Simulation summary

1. LaInGe (space group No. 194): DFT-PBE formation energy -0.6 eV/atom
2. BaZn (space group Pm-3m): PBE+D3(BJ) density of states within about 0.2 eV of the Fermi level 0.741 states/eV per atom, mean Fermi velocity 6.243 10⁵ m/s
3. TiAlRu2 (space group No. 123): DFT-PBEsol phonon-limited resistivity at 300 K 15 μΩ cm
4. YGaN2 (space group No. 115), at 5 GPa: optB88-vdW volume 15 Å³/atom
5. β-SrCN2, under biaxial strain of +1.6% in the (0001) plane: DFT-PBEsol lattice constant a 4.009 Å, lattice constant c 14.91 Å, density 3.064 g/cm³, mean distance to the nearest neighbour 1.586 Å, shortest distance from Sr to its first shell of neighbours 2.629 Å, longest distance from Sr to its first shell of neighbours 2.629 Å; vs measured: unstrained SrCN2 (R-3m): a = 3.973, c = 15.028 Å (293 K, diffraction)
6. ordered Mo0.5W0.5C (space group No. 187): DFT-PBEsol phonon-limited resistivity at 300 K 10 μΩ cm
7. rock-salt AgBr: DFT-PBEsol shear modulus (Hill average) 10.56 GPa, Young's modulus (Hill average) 29.71 GPa, elastic constant C11 78.26 GPa, elastic constant C12 39.82 GPa, elastic constant C44 6.91 GPa, Poisson's ratio (Hill average) 0.406; vs measured: shear modulus 8.89 GPa (rock salt, 298 K, Hill average of single-crystal constants, ultrasonic pulse), Young's modulus 24.7 GPa, C11 56.2 GPa (rock salt, single crystal), C12 34.14 GPa (195 K), C44 7.28 GPa (rock salt, single crystal), Poisson's ratio 0.399 (rock salt, single crystal, 300 K, Hill average of measured single-crystal constants, ultrasonic pulse)
8. HfZr2C3 (space group I4/mmm): DFT-PBE density of states within about 0.2 eV of the Fermi level 0.140 states/eV per atom